formula & space group & case & functional & remark & volume [Å³/atom] & experiment \\
\hline
Ir₃Ca₅S₁₂ & P-62m & - & r2SCAN+D3(BJ)-ATM & - & 20.0 & - \\
V₂Mg₂O₇ & P-1 & - & r²SCAN & - & 12.1 & volume = 12.13 Å³/atom (diffraction) \\
Hf2CSb & P63/mmc & - & TPSS & - & 17.3 & - \\
AlGaFe & P4₂/mmc & - & SevenNet-l3i5 (machine-learned potential) & not the ground state & 15.4 & - \\
Ga₅IrFe₄ & P4/mmm & - & PET-OMat-S (machine-learned potential) & - & 12.6 & - \\
RuCaC & P4/nmm & at 4.5 GPa & AM05 & - & 17.1 & - \\
Pd₅Co & Cmmm & at 5 GPa & MEAM (force field) & - & 13.7 & - \\
ZnRu₃Nb₈ & P4/mmm & - & r²SCAN & - & 16.6 & - \\
In₉ScCa₂ & I4/mmm & - & r²SCAN & - & 24.5 & - \\
Pt₃CuIr₄ & Fmm2 & - & r²SCAN & - & 14.4 & - \\
elpasolite GaKCs₂F₆ & - & +3% uniaxial strain along [001] & PET-OMat-S+D3(BJ) (machine-learned potential) & - & 18.9 & - \\
C₁₄H₁₄N₄O₆ & P-1 & +1.2% uniaxial strain along [010] & PET-OMat-S+D3(BJ) (machine-learned potential) & - & 8.9 & unstrained C14H14N4O6 (P-1): volume = 9.08 Å³/atom (100 K, diffraction) \\